Compound  Space group  Case  Functional  Volume [Å³ per atom]  experiment
ZrNb$_3$Al$_2$C$_2$  P3m1, #156  -  MACE-MPA-0 (machine-learned potential)  15  -
hexagonal close-packed Nb  -  -  optB88-vdW  19  Nb (Im-3m): volume 18.07 Å³/atom (diffraction)
Co3PtSi4  R3  -  DFT (PBE)  12  -
ZrWO$_5$  Pm, #6  -  rev-vdW-DF2  14  -
WS$_2$  P6$_3$/mmc, #194  [1$\bar{1}$00] axis strained uniaxially by +1.5%  GFN1-xTB (tight binding)  17  unstrained WS2 (P63/mmc): volume 17.68 Å³/atom (diffraction)
BaSi$_2$  P6/mmm, #191  [1$\bar{1}$00] axis strained uniaxially by +0.5%  MACE-MPA-0 (machine-learned potential)  26  unstrained BaSi2 (P6/mmm): volume 26.87 Å³/atom (diffraction)
LiNb$_2$O$_4$  Fd$\bar{3}$m, #227  -  PET-OMat-S (machine-learned potential)  12  -
ZrTiTa$_2$Si$_2$  Amm2, #38  at p = 12 GPa  PET-MAD-S 1.6 (machine-learned potential)  16  -